Task: estimate the GGA-PBEsol result for Ga2NP (No. 160) (uniaxial [1-100] strain of +2%).
Answer: atomic volume 15.7 Å³/atom

Q: What does DFT-LDA give for Heusler ScCu2In (Fm-3m)?
A: The atomic volume is 15.2 Å³/atom.
As measured, it has a volume of 16.09 Å³/atom (diffraction).

Q: What does r²SCAN give for cristobalite-type aluminum orthophosphate (No. 82)?
A: The atomic volume is 15.5 Å³/atom.
When AlPO4 (P3221) is measured, the volume is 12.88 Å³/atom (298 K, diffraction).

Q: What does GGA-PBEsol give for Ba2PdPtTe2 (Pc)?
A: The atomic volume is 28.2 Å³/atom.

Q: What does r²SCAN give for CrB-type niobium monoboride ((010) biaxial strain, ε = +3%)?
A: The atomic volume is 12.0 Å³/atom.
In experiments on unstrained NbB (Cmcm), the volume is 11.39 Å³/atom (diffraction).

Q: What does PET-OMat-S (machine-learned potential) give for ErPtBi (F-43m)?
A: The atomic volume is 25.1 Å³/atom.

Task: estimate the LAK result for Pt5Au (No. 123).
Answer: atomic volume 16.6 Å³/atom

Q: What does HSE give for ordered Hg0.5Zn0.5Te (No. 156)?
A: The atomic volume is 32.2 Å³/atom.

Task: estimate the BEEF-vdW result for NaTlSe2 (R-3m).
Answer: atomic volume 26.8 Å³/atom

Q: What does GGA-PBEsol give for ordered Sn0.5Si0.5C (No. 8)?
A: The atomic volume is 13.2 Å³/atom.

Task: estimate the GGA-PBEsol result for Hg4S3Se (Pmm2).
Answer: atomic volume 26.2 Å³/atom

Task: estimate the PET-OMat-S (machine-learned potential) result for PtAl7 (No. 12).
Answer: atomic volume 15.8 Å³/atom

Task: estimate the rev-vdW-DF2 result for M-type yttrium orthotantalate.
Answer: atomic volume 12.3 Å³/atom
As measured, YTaO4 (P2/c) has a volume of 12.25 Å³/atom (diffraction).

Q: What does r²SCAN give for Hg2AgAlTe4 (I-42m)?
A: The atomic volume is 33.0 Å³/atom.

Q: What does PET-OMAD-S (machine-learned potential) give for BeCuP (No. 166)?
A: The atomic volume is 12.3 Å³/atom.

Task: estimate the r²SCAN-L result for V3Al (P4/mmm) (-1.6% biaxial strain in the (100) plane).
Answer: atomic volume 13.6 Å³/atom

Q: What does HSE give for stannite Cu2ZnGeS4 (I-42m) (+2.4% uniaxial strain along [001])?
A: The atomic volume is 19.0 Å³/atom.

Q: What does rVV10 give for Li2TiCl6 (No. 148)?
A: The atomic volume is 21.1 Å³/atom.

Q: What does rSCAN give for CaAlAg4 (No. 216)?
A: The atomic volume is 19.8 Å³/atom.

Q: What does OFR2 give for RbKAuAs (No. 40)?
A: The atomic volume is 30.2 Å³/atom.

Task: estimate the HISS result for MoO3 (Cc).
Answer: atomic volume 13.8 Å³/atom
Experiment gives MoO3 (Pnma) a volume of 12.68 Å³/atom (293 K, diffraction).

Q: What does mBEEF give for LaSc2NSe2 (No. 164)?
A: The atomic volume is 19.1 Å³/atom.

Q: What does LDA+U give for zinc orthosilicate (No. 121) (uniaxial [001] strain of -0.5%)?
A: The atomic volume is 11.1 Å³/atom.
As measured, unstrained Zn2SiO4 (R-3) has a volume of 12.52 Å³/atom (diffraction).

Q: What does r²SCAN+rVV10 give for TiNb2Ni3 (P4/mmm)?
A: The atomic volume is 13.6 Å³/atom.

Task: estimate the r²SCAN+SOC result for HfTiCN (I41md).
Answer: atomic volume 11.0 Å³/atom

Q: What does r²SCAN give for Cd2SiS4 (No. 121) (uniaxial [100] strain of +3%)?
A: The atomic volume is 25.0 Å³/atom.

Q: What does HISS+SOC give for ordered HgS0.25Se0.5Te0.25 (No. 115)?
A: The atomic volume is 29.0 Å³/atom.

Task: estimate the OFR2 result for TiTaGaC (No. 164).
Answer: atomic volume 13.8 Å³/atom

Q: What does HSE give for Ta2CrRu (No. 123)?
A: The atomic volume is 15.0 Å³/atom.

Q: What does r²SCAN give for calcium zinc oxysulfide (No. 186)?
A: The atomic volume is 17.3 Å³/atom.

Q: What does r²SCAN give for Ag2ZnSiO4 (No. 121)?
A: The atomic volume is 12.8 Å³/atom.
Experiment gives Ag2ZnSiO4 (Pc) a volume of 12.98 Å³/atom (diffraction).

Q: What does HSE give for K2PbBiSb (No. 46)?
A: The atomic volume is 43.4 Å³/atom.